compound, space group, system, theory, remark, result, experimental value
BaCd₃Te₄, P4/mmm, -, rev-vdW-DF2, -, mean atomic volume 33.2 Å^3/atom, -
rhombohedral BaTiO₃, R3m, -, DFT-LDA, without LO-TO splitting, top zone-centre optical mode 512 cm⁻¹, "highest zone-centre phonon = 522 cm⁻¹ (single crystal, Raman scattering)"
MnAg₂AuS₄, I-42m, "under biaxial strain of +1% in the (001) plane, other dimensions fixed", r²SCAN, -, average nearest-neighbour interatomic distance 2.325 Å; shortest Mn–X distance (X in the first shell) 2.215 Å; longest Mn–X distance (X = first-shell neighbor) 2.215 Å, -
HfIn₅, Cmmm, -, GGA-PBEsol, without LO-TO splitting, top zone-centre optical mode 151 cm⁻¹, -
ordered BeS₀.₅Se₀.₅, I-42d, -, PET-OMat-S (machine-learned potential), -, VRH shear modulus G 59.33 GPa; polycrystalline Young's modulus (Hill) 143.8 GPa; elastic stiffness constant C11 141.0 GPa; elastic stiffness constant C12 53.76 GPa; elastic stiffness constant C13 54.88 GPa; elastic stiffness constant C33 140.3 GPa, -
KNbF₆, Fm-3m, -, HSE, -, calculated E_g 7.84 eV, -
AlVO₄, C2/m, -, HSE12, -, VRH shear modulus G 88.11 GPa; polycrystalline Young's modulus (Hill) 225.3 GPa; isotropic Poisson ratio (VRH) 0.278; polycrystalline P-wave velocity 8.753 km s⁻¹; polycrystalline transverse sound velocity 4.851 km s⁻¹; θ_D from the mean sound velocity 735.0 K, -
BiN₂F₅, Immm, sheared by +3.6% between the [010] and [100] axes, DFT-LDA, doubtful: it relaxed to a cell whose proportions differ from the given one's by over 8%, elastic strain energy 0.474 meV atom⁻¹; shear stress 0.305 GPa, -
AgCuSb2, Amm2, -, r²SCAN, -, ρ(300 K) 20.8 μΩ cm, -
tetragonal YOF, P4/nmm, -, HSE, -, calculated E_g 6.63 eV, YOF (R-3m): band gap = 7.2 eV (powder)
ordered HgSe₀.₇₅Te₀.₂₅, R3m, +1.2% equibiaxial strain in (11-20), GGA-PBEsol, without LO-TO splitting, top zone-centre optical mode 168 cm⁻¹, -
TaMoIr₂, Cmmm, -, MS-B86bl, -, calculated E_g 0.00 eV, -
NaLiCdTiO₄, I-4, -3% equibiaxial strain in (001), r²SCAN, -, "lowest zone-centre optic mode frequency (negative when imaginary) 131.3 cm⁻¹; relative permittivity ε_r (electronic contribution, averaged over directions) 3.377; isotropically averaged refractive index n(λ → ∞) 1.838; birefringence Δn (n_e − n_o) 0.088", -
HfV₂S₄Se₂, P-3m1, -, PBEsol+DMFT, -, long-time d-shell moment in the paramagnet (maximum over sites) 0.798 Bohr magnetons; instantaneous d-shell moment (maximum over sites) 1.931 Bohr magnetons; quasiparticle mass enhancement 1.754, -
MgZn3Se3Te, Cm, -, LAK, -, calculated E_g 1.89 eV, -
BaCrF₆, R-3m, -, WC, -, magnetic moment 0.25 μB/atom, -